Calculations on rhombohedral Be$_{2}$Zn$_{3}$Se$_{4}$Te in #160 with HLE17 yield a theoretical energy band gap of 2.31 eV.

With HSE06 hybrid DFT, we obtain for Ga2S2Te in Cc a theoretical energy band gap of 2.68 eV.

With HSE06 hybrid DFT, we obtain for tetragonal MgHgGe$_{2}$As$_{4}$ in #82 (+1.2% uniaxial strain along [001]) a theoretical energy band gap of 0.65 eV.

Calculations on trigonal Sc$_{3}$Ag$_{2}$Al in #164 with r2SCAN meta-GGA yield a theoretical energy band gap of 0.00 eV.

With optB86b-vdW, we obtain for tetragonal Ni$_{2}$CuIn in #123 a theoretical energy band gap of 0.00 eV.

Calculations on Mg3BN3 in P4/mmm (+3% biaxial strain in the (001) plane) with DFT (PBEsol) yield a theoretical energy band gap of 0.00 eV.

Calculations on orthorhombic BaAs$_{2}$InS$_{4}$ in #23 with HISS yield a theoretical energy band gap of 0.00 eV.

Calculations on hexagonal Fr$_{6}$S$_{2}$IBr in #187 with HSE12 yield a theoretical energy band gap of 2.56 eV.

Calculations on orthorhombic KLiCu$_{2}$Br$_{4}$ in #23 (-0.5% uniaxial strain along [010]) with EV93 yield a theoretical energy band gap of 2.36 eV.

With HSE06 hybrid DFT, we obtain for CdZn3O4 in R3m a theoretical energy band gap of 1.64 eV. Experiment gives CdZn3O4 (alloy, P63mc) a band gap of 2.46 eV (film, near-band-edge luminescence).

With MS-B86bl, we obtain for In4GaAs4Sb in I-4m2 (-0.75% biaxial strain in the (001) plane) a theoretical energy band gap of 0.00 eV.

With DFT (PBEsol), we obtain for trigonal BeZnSe$_{2}$ in #156 (-4.5% uniaxial strain along [0001]) a theoretical energy band gap of 2.41 eV.

With HSEsol, we obtain for TaNbGeSi3 in P4mm a theoretical energy band gap of 0.00 eV.

With evGW0@r²SCAN, we obtain for Li4SnSiS6 in Cm a theoretical energy band gap of 4.57 eV.

Calculations on TlCl2Br in Cm (at 3 GPa) with r²SCAN+rVV10 yield a theoretical energy band gap of 1.95 eV.

Calculations on rhombohedral SrCdSSe in #160 with r²SCAN+D3(BJ)-ATM yield a theoretical energy band gap of 2.31 eV.

Calculations on rhombohedral ordered BaTe$_{0.25}$Se$_{0.75}$ in #166 with B3PW91 yield a theoretical energy band gap of 2.90 eV.

Calculations on Cu3Pt in R-3m (on the lattice of Cu3Ni) with HSE06 hybrid DFT yield a theoretical energy band gap of 0.00 eV. As measured, unstrained Cu3Pt (disordered fcc (A1), Fm-3m) has a band gap of 0 eV (metallic, no gap).

Calculations on B2NAs in P-4m2 (at 7.5 GPa) with GFN1-xTB (tight binding) yield a theoretical energy band gap of 2.08 eV.

With r²SCAN+D3(BJ), we obtain for B3 beryllium sulphide (-1% uniaxial strain along [110]) a theoretical energy band gap of 3.47 eV. Measurements on unstrained BeS (F-43m) find a band gap of 5.5 eV.

With optB88-vdW, we obtain for tetragonal AuAlTe$_{2}$ in #122 (remark: doubtful: the gap is so narrow that the bands may be crossed or inverted) a theoretical energy band gap of 0.10 eV.

With r2SCAN meta-GGA, we obtain for trigonal ZnCd$_{2}$SeTe$_{2}$ in #156 a theoretical energy band gap of 0.53 eV.

With HSE06 hybrid DFT, we obtain for orthorhombic NiGe (nickel monogermanide) in #59 a theoretical energy band gap of 0.00 eV.

Calculations on tetragonal Cu$_{2}$ZnGeSe$_{4}$ (CZGSe) in #82 with HSE06 hybrid DFT yield a theoretical energy band gap of 1.16 eV. In experiments on it, the band gap is 1.38 eV (powder, diffuse reflectance).

With HSEsol+SOC, we obtain for tetragonal HfGaSe in #129 a theoretical energy band gap of 0.00 eV.

Calculations on chalcopyrite ZnSnAs2 in I-42d (+1% biaxial strain in the (001) plane) with GW (G0W0@HSE06) yield a theoretical energy band gap of 0.65 eV. In experiments on unstrained ZnSnAs2 (chalcopyrite, I-42d), the band gap is 0.73 eV (at Γ).

Calculations on rhombohedral Pt (platinum) in #166 with AM05 yield a theoretical energy band gap of 0.00 eV. Experiment gives Pt (phase not stated) a band gap of 0 eV (a metal, no gap).

Calculations on triclinic SnZr$_{2}$Se$_{3}$S$_{3}$ in #1 with HSE06+D3(BJ) yield a theoretical energy band gap of 0.56 eV.

Calculations on SrCaMo2O8 in I-4 with GW (G0W0@r²SCAN) yield a theoretical energy band gap of 5.79 eV.

With HSE06+D3(BJ), we obtain for SiSTe in R-3m (-1.5% biaxial strain in the (0001) plane) a theoretical energy band gap of 0.00 eV.

Calculations on FeSeS in Pmn21 with HSE06 hybrid DFT yield a theoretical energy band gap of 1.82 eV.

With HSE06 hybrid DFT, we obtain for gamma-titanium monoaluminide a theoretical energy band gap of 0.00 eV. In the lab, TiAl (phase not stated) shows a band gap of 0 eV (metallic, no gap).